Calculated properties

formula	space group	theory	V0 (AFQMC) [Å^3/atom]	relative change in cell volume on going from DFT to auxiliary-field QMC [%]	auxiliary-field QMC bulk modulus B [GPa]	experimental value
wurtzite zinc telluride	P63mc	AFQMC on the volume (with the RPA's size correction)	28.38	0.9	54	volume 27.59 Å³/atom (diffraction); ZnTe (zincblende, F-43m): bulk modulus 51 GPa